r²SCAN run on RbMgBe3F9 (P-6c2) finished: minimum Be–F interatomic distance = 1.53 angstrom, minimum Mg–F interatomic distance = 1.98 angstrom, minimum Rb–F interatomic distance = 2.84 angstrom
r²SCAN run on BiCu6Se6 (Pnma) finished: mean atomic volume = 20.0 Å³ per atom [measured: volume = 20.06 Å³/atom (diffraction)]
r²SCAN+rVV10 run on FrTlS (Pnma) finished: mean atomic volume = 36.3 Å³ per atom
r²SCAN run on CeRh2P2 (P4/nmm) finished: shear modulus = 71.5 GPa, Young's modulus E = 187 GPa, Poisson ratio = 0.31, mass per unit volume = 8.23 g/cm³, bulk modulus = 161 GPa, Ranganathan–Ostoja-Starzewski anisotropy index = 0.22
r²SCAN run on FeRu (P4/mmm) finished: volume-normalized absorption cross section of a small nanosphere in water (400–700 nm) = 8.9 μm²/μm³, volume-normalized absorption cross section of a small nanosphere in water (700–1350 nm) = 3.1 μm²/μm³
r²SCAN run on Li2Ga3VO8 (P1) finished: Bader partial charge averaged over Li sites = 0.90 e, Bader partial charge averaged over Ga sites = 1.93 e, Bader partial charge averaged over V sites = 2.29 e, Bader partial charge averaged over O sites = -1.24 e
r²SCAN run on Sc2Ru5InB2 (P4/mbm) (remark: elastically unstable) finished: mass per unit volume = 8.80 g/cm³
r²SCAN run on Zr2Ta3Mo (R-3m) finished: ⟨ε_2^inter⟩ (800–2500 nm) = 49
r²SCAN+rVV10 run on Mn2PaSe6 (C2/m) finished: unscreened plasma frequency = 1.31 eV, RMS Fermi velocity = 1.83 ×10⁵ m/s, ρλ = 58.0 ×10⁻¹⁶ Ω m², lowest free-carrier plasma energy = 0.86 eV, largest principal plasma frequency = 1.62 eV, ρ × λ (best axis) = 47.0 ×10⁻¹⁶ Ω m²
r²SCAN run on TiNi2Ir (P4/mmm) finished: elastic tensor component C11 = 358 GPa, elastic tensor component C12 = 210 GPa, elastic tensor component C13 = 175 GPa, elastic tensor component C33 = 332 GPa, elastic tensor component C44 = 164 GPa, elastic tensor component C66 = 156 GPa
r²SCAN run on Pr2Pt2In (P4/mbm) finished: bulk elastic modulus = 94 GPa
r²SCAN run on LiAgPuF6 (P-31c) finished: site-projected magnetic moment of Pu = 3.52 Bohr magnetons
r²SCAN+rVV10 run on Pr(HSeO3)(SeO3) (Pca21) finished: mean atomic volume = 13.8 Å³ per atom
HSE run on YU2O6 (Imm2) finished: calculated band gap = 1.73 eV
r²SCAN run on Li2Nd2Ge3 (Cmcm) finished: unscreened plasma frequency = 1.97 eV, RMS Fermi velocity = 4.29 ×10⁵ m/s, ρλ = 59.4 ×10⁻¹⁶ Ω m², lowest free-carrier plasma energy = 1.38 eV, largest principal plasma frequency = 2.26 eV, ρ × λ (best axis) = 44.6 ×10⁻¹⁶ Ω m²
r²SCAN run on LiPt2Al (I4/mmm) finished: volume-normalized absorption cross section of a small nanosphere in water (400–700 nm) = 19 μm²/μm³, volume-normalized absorption cross section of a small nanosphere in water (700–1350 nm) = 4.4 μm²/μm³